Calculated properties

Bi2FeCoO8 in Cmmm, no. 65 was studied in TM, where its magnetic moment per atom equals 0.37 Bohr magnetons per atom.
VTiO4 in Pmc21, no. 26 (same cell size and shape as NbVO4) was studied in HSEsol, where its magnetic moment per atom equals 0.17 Bohr magnetons per atom.
Mn3HgSe3Te in P3m1, no. 156 (in the ferromagnetic phase) was studied in DFT-r2SCAN, where its magnetic moment per atom equals 1.88 Bohr magnetons per atom.
Ni2AgCu5 in C2/m (+2% biaxial strain in the (010) plane, other dimensions held) was studied in HISS, where its magnetic moment per atom equals 0.23 Bohr magnetons per atom.
NiCo7Ru2 in P3m1, no. 156 (pressure: 20 GPa) was studied in DFT-PBEsol, where its magnetic moment per atom equals 0.94 Bohr magnetons per atom.
Al4Mn2Sc in I4/mmm, no. 139 (same cell size and shape as ScMn2Ga4) was studied in HISS, where its magnetic moment per atom equals 0.99 Bohr magnetons per atom.
AlRh2Np2 in P4/mbm, no. 127 was studied in DFT-HSE06, where its magnetic moment per atom equals 1.52 Bohr magnetons per atom.
trimanganese silicide (Mn3Si) in Pm-3n, no. 223 (pressure: 4 GPa) was studied in DFT-HSE06, where its magnetic moment per atom equals 2.94 Bohr magnetons per atom.
Within DFT-PBEsol, SrNi4O8 in R-3m is found to have a magnetic moment per atom of 0.15 Bohr magnetons per atom.
MnNi3Y2Ge4 in P-4m2, no. 115 (-0.8% biaxial strain parallel to (001)) was studied in DFT-PBEsol, where its magnetic moment per atom equals 0.23 Bohr magnetons per atom.
GaPtCr in P3m1, no. 156 was studied in DFT-PBEsol (remark: doubtful), where its magnetic moment per atom equals 0.22 Bohr magnetons per atom.
Within rVV10, MnGeSe4 in C2/m, no. 12 (same cell size and shape as MnGeS4) is found to have a magnetic moment per atom of 0.41 Bohr magnetons per atom.
InCo2MnN in P4/mmm, no. 123 was studied in vdW-DF2, where its magnetic moment per atom equals 0.68 Bohr magnetons per atom.
Within PBEsol+SOC, Pd3NiAu2 in P4/mmm (spins ferromagnetic) is found to have a magnetic moment per atom of 0.22 Bohr magnetons per atom.
Within DFT-r2SCAN, LaTa2Fe3 in P4/mmm (spins ferromagnetic) is found to have a magnetic moment per atom of 0.33 Bohr magnetons per atom.
Al3Co2Fe2Si in P4/mmm, no. 123 (17% unlike-species pairs, P4/mmm ordering) was studied in DFT-PBEsol (remark: doubtful), where its magnetic moment per atom equals 0.04 Bohr magnetons per atom.
Within DFT-PBEsol, CoIrTi6 in I4/mmm, no. 139 (shear strain of +6.75% between the [110] and [001] directions) is found to have a magnetic moment per atom of 0.07 Bohr magnetons per atom.
Cu2Cr4CN in Pmm2, no. 25 was studied in DFT-PBEsol, where its magnetic moment per atom equals 0.01 Bohr magnetons per atom.
Within SCAN, MnHgNa2Cl6 in R3, no. 146 (in the ferromagnetic phase) is found to have a magnetic moment per atom of 0.50 Bohr magnetons per atom.
VInCaF6 in P312, no. 149 (ε_[0001] = +1%, uniaxial) was studied in DFT-HSE06, where its magnetic moment per atom equals 0.22 Bohr magnetons per atom.
Within rVV10, Nb2WReS8 in Pmm2 (on the lattice of Nb2WReSe8) (remark: doubtful: two programs disagree under rVV10) is found to have a magnetic moment per atom of 0.06 Bohr magnetons per atom.
CoErC in P42/mmc, no. 131 (uniaxially strained by +1.6% along [100], zero transverse strain) was studied in DFT-PBEsol, where its magnetic moment per atom equals 1.07 Bohr magnetons per atom.
Within DFT-PBEsol, InCoMn2 in F-43m, no. 216 (+3.6% biaxial (001) strain at constant perpendicular cell length) (remark: doubtful) is found to have a magnetic moment per atom of 0.40 Bohr magnetons per atom. In the lab, unstrained InCoMn2 (F-43m) shows a saturation moment per atom of 0.475 μB (polycrystal, 5 K, SQUID).
Within DFT-r2SCAN, Co4NiTa in F-43m, no. 216 (same cell size and shape as TaIrCo4) is found to have a magnetic moment per atom of 1.08 Bohr magnetons per atom.